compound; symmetry; case; theory; remark; ω_max(Γ) [cm⁻¹]; measured
Al3Ga4As7; Cm; 48% unlike-species pairs, Cm ordering; GFN1-xTB (tight binding); without LO-TO splitting; 340; -
CsCl-type AuCs; Pm-3m; -; SevenNet-l3i5+D3(BJ) (machine-learned potential); without LO-TO splitting; 60; -
W2HfTa2C5; C2/m; -; PET-OMAD-S (machine-learned potential); without LO-TO splitting; 698; -
HfTaTi2Si4; Pmmm; -; PET-MAD-S 1.6 (machine-learned potential); without LO-TO splitting; 382; -
ZrMoO5; I4mm; -; CHGNet 0.3.0 (machine-learned potential); without LO-TO splitting; 898; -
ordered SrHf0.5Ti0.5O3; I4/m; -; DFT (PBEsol); without LO-TO splitting; 822; -
wurtzite CdSe; P63mc; -; DFT (r2SCAN); without LO-TO splitting; 185; -
NaCl-type LaTe; -; -; DFT (r2SCAN); without LO-TO splitting; 148; -
FeRuAl2O6; C2/m; -; SevenNet-l3i5 (machine-learned potential); without LO-TO splitting; 769; -
GeSi9; Cm; -; Tersoff (force field); without LO-TO splitting; 532; -
trigonal Se; -; -; DFT (r2SCAN); without LO-TO splitting; 243; highest zone-centre phonon = 237 cm⁻¹ (Raman-active A1 mode)
spinel-type MoLi2O4; -; -; DFT (PBE); without LO-TO splitting; 876; -